DFT results

monoclinic magnesium pyroarsenate (Mg2As2O7) [C2] by DFT-r2SCAN => K_0 117 GPa
defect chalcopyrite HgAl2Te4 by Boltzmann equation in r²SCAN+rVV10 => coherence fraction κ_C/(κ_P + κ_C) at room temperature from r2SCAN BTE calculations 2.00 %, lattice thermal conductivity anisotropy ratio κ_max/κ_min at room temperature (BTE, r2SCAN) 1.05, lowest directional κ_L at room temperature (r2SCAN, phonon BTE) 1.83 W/(m K), mean relative phonon linewidth at room temperature (BTE, r2SCAN) 1.30 %, r²SCAN+rVV10 κ_l,avg at room temperature 1.89 W/(m K)
tetragonal CuPN2 [I-42d] by PBEsol, with HSE06's band energies => acoustic scattering fraction of the p-type resistivity ρ_ac/ρ (nearest 5%) 5 %, hole momentum relaxation time 18 fs, μ_h along c (tetragonal, trigonal or hexagonal) 8 cm2/V·s, hole mobility μ_h along the most favorable axis, calculated with full matrix elements 12 cm2/V·s, abs(S) at n_h = 10¹⁸ cm⁻³ (same model) 690 μV K⁻¹, valence-band DOS mass m*_DOS based on HSE06 band energies 7.18 m0
Ti2O(PO4)2 [C2/m] by DFT-HSE06 => aa component of the lattice thermal conductivity tensor at room temperature (phonon Boltzmann equation, DFT-HSE06) 4.21 W/(m K), HSE06 phonon thermal conductivity in the b direction at room temperature from Boltzmann transport theory 8.08 W/(m K), lattice thermal conductivity along the c axis at room temperature (BTE, HSE06) 3.68 W/(m K), mean free path above which phonons carry half of the heat at room temperature (Boltzmann transport, HSE06) 22.3 nm, mean phonon thermal conductivity κ_ph at room temperature for isotopically pure material (Boltzmann transport, HSE06) 5.39 W/(m K), τ_4ph⁻¹/τ_tot⁻¹ for heat-carrying phonons at room temperature (HSE06, Boltzmann equation) 14.2 %
monoclinic Ba2Ag2Sn (11-3) surface [C2/c] by r²SCAN+rVV10 => surface energy 0.72 J/m^2
Sc3Pd4 [R-3] by DFT-r2SCAN => mean atomic volume 17.4 Å³ per atom
orthorhombic magnesium metaborate (MgB2O4) [Pbcn] by HSE06, on the structure from r²SCAN+rVV10, of the electrons alone, at long wavelengths => birefringence Δn calculated with HSE06 0.099, index of refraction calculated with HSE06 1.620 [lab value: MgB2O4 (phase not stated): refractive index = 1.66 (at 589 nm, greatest principal value)]
rhombohedral Ca3Nb4O12F2 [R-3m] by a calculation of effective masses (r²SCAN on HSE06's structure, without spin-orbit coupling) => energy separation between the CBM and the opposite-spin conduction band edge 0.00 eV, energy separation to the next conduction band at the CBM 0.00 eV, minimum energy spacing between the highest and second-highest valence bands near the band edge 0.02 eV, hole effective mass in the lightest direction 1.57 m0, energy separation between the VBM and the opposite-spin valence band edge 0.00 eV, splitting between the top two valence bands at the VBM 0.41 eV
monoclinic Cu2B2Se3S [C2] by r²SCANh => high-frequency dielectric constant ε_∞ 7.87, frequency of the lowest Γ-point optical mode 79 cm^-1, highest phonon frequency at Γ with the non-analytical term correction 649 cm^-1
MnP-type iridium monosilicide by DFT-r2SCAN => ΔH_f -0.73 eV/atom [lab value: formation enthalpy = -129 kJ/mol]
orthorhombic Zr2BN [Cmcm] by r²SCAN with the coupling to phonons => Sommerfeld constant from r2SCAN with any spin-orbit coupling correction included 4.45 mJ/(mol K²)
cubic YFe4P12 [Im-3] by DFT-r2SCAN => total magnetic moment per atom 0.00 μB per atom
thortveitite (Sc2Si2O7) [C2/m] by Boltzmann equation in r²SCAN => coherence fraction κ_C/(κ_P + κ_C) at room temperature from r2SCAN BTE calculations 4.33 %, lattice thermal conductivity anisotropy ratio κ_max/κ_min at room temperature (BTE, r2SCAN) 1.10, lowest directional κ_L at room temperature (r2SCAN, phonon BTE) 8.97 W/(m K), mean relative phonon linewidth at room temperature (r2SCAN) 1.7 %, isotropic average of the lattice thermal conductivity tensor at room temperature (Boltzmann transport, r2SCAN meta-GGA) 9.54 W/(m K) [lab value: thermal conductivity = 9.3 W/(m K) (polycrystal, 295 K, steady-state thermoreflectance)]
cristobalite-type boron arsenate by strained cells' levels (r²SCAN, without spin-orbit coupling) => electron deformation potential 1.5 eV
cubic NaCd3 (110) surface [Fm-3m] by r²SCAN+rVV10 => work function φ 3.05 eV
monoclinic MgNi3P2 (100) surface [C2/m], treated as non-magnetic by DFT-r2SCAN => surface energy 1.36 J/m^2
SbSe4I [C2/m] by vdW-DF-cx => mean atomic volume 28.2 Å³ per atom
triclinic CuCd3InS5 [P1] by DFT-r2SCAN => ΔH_f -0.74 eV/atom
orthorhombic BaIn4Se7 (201) surface [Pmn21] by r²SCAN+rVV10 (remark: perhaps lowered by a distortion) => surface energy 0.59 J/m^2
Fe2TeO6 [P42/mnm] by DFT-r2SCAN => elastic shear modulus 98 GPa, Young's modulus E 252 GPa
Ba2TiSi2O8 [P4bm] by r²SCAN+U => high-frequency dielectric constant ε_∞ 3.15, frequency of the lowest Γ-point optical mode 45 cm^-1, highest phonon frequency at Γ with the non-analytical term correction 1093 cm^-1
orthorhombic HgZn3Se4 [Pmn21] by Boltzmann equation in r²SCAN+rVV10 => coherence fraction κ_C/(κ_P + κ_C) at room temperature from r2SCAN BTE calculations 5.61 %, lattice thermal conductivity anisotropy ratio κ_max/κ_min at room temperature (BTE, r2SCAN) 1.25, lowest directional κ_L at room temperature (r2SCAN, phonon BTE) 2.27 W/(m K), mean relative phonon linewidth at room temperature (BTE, r2SCAN) 2.43 %, isotropic average of the lattice thermal conductivity tensor at room temperature (Boltzmann transport, r2SCAN meta-GGA) 2.64 W/(m K)
cubic magnesium germanide by strained cells' levels (r²SCAN, without spin-orbit coupling) => valence-band deformation potential 2.5 eV
orthorhombic Sm3Mg4Ge4 [Immm], treated as non-magnetic by DFT-r2SCAN => mean atomic volume 22.4 Å³ per atom
tetragonal Ba3Hf2O7 [I4/mmm] by r²SCAN0 (remark: without LO-TO splitting) => highest-frequency Γ mode without LO–TO splitting 695 cm^-1
Sc2CoCuSn2 [Pmc21] by r²SCAN+rVV10 => total magnetic moment per atom 0.00 μB per atom
monoclinic Ge2SiSe6 [C2/c] by r²SCAN+rVV10 => total magnetic moment per atom 0.00 μB per atom
tetragonal TaW7 [P4/mmm] by the Boltzmann equation for a metal (on r²SCAN's electron-phonon coupling, with PBEsol's spin-orbit correction) => electron λ_mfp (300 K, r2SCAN, any SOC correction applied) 25.5 nm, phonon contribution to the electrical resistivity at room temperature at the r2SCAN level, with any spin-orbit coupling (SOC) correction included 6.02 micro-ohm cm, r2SCAN resistivity of a square wire of width 8 nm at room temperature, including any spin-orbit correction 23.1 micro-ohm cm, Drude transport lifetime τ_tr at room temperature 24.0 fs, resistivity anisotropy ρ_max/ρ_min (r2SCAN, with any spin-orbit correction) 1.02, lowest principal value of ρ_e-ph at room temperature from r2SCAN with any correction for spin-orbit interaction 5.98 micro-ohm cm
rhombohedral Ge5S6 [R-3m] by r²SCAN+D4 => total magnetic moment per atom 0.00 μB per atom
monoclinic Pb2V3O9 [Cc] by r²SCAN+U, with HSE06's ε∞ => highest phonon frequency at Γ with the non-analytical term correction 969 cm^-1, refractive index for light polarised along the slowest principal axis 2.24
orthorhombic NaGdTi2O6 [Pmc21] by HSE06, on the structure from r²SCAN+U, of the electrons alone, at long wavelengths => Δn 0.031, index of refraction 2.221
beta-NaFeO2-type magnesium tin nitride by r²SCAN+rVV10 => r2SCAN phonon thermal conductivity in the a direction at room temperature from Boltzmann transport theory 43.02 W/(m K), BTE-calculated b-direction phonon thermal conductivity κ_ph at room temperature in r2SCAN 42.51 W/(m K), lattice contribution to the c-axis thermal conductivity at room temperature from Boltzmann transport theory at the r2SCAN level 48.20 W/(m K), cutoff MFP giving half of the total lattice thermal conductivity at room temperature by the BTE with the r2SCAN meta-GGA 371.8 nm, directionally averaged lattice thermal conductivity κ_l at room temperature for a monoisotopic composition (Peierls–Boltzmann equation, r2SCAN) 49.40 W/(m K), four-phonon contribution to the total scattering rate of heat-carrying phonons at room temperature (BTE, r2SCAN) 2.6 %